crystal	space group	expt.	functional	calculated Eg [eV]
rock-salt BaS	Fm-3m	band gap = 3.81 eV (an indirect gap, at an unstated temperature)	DFT-PBEsol	2.0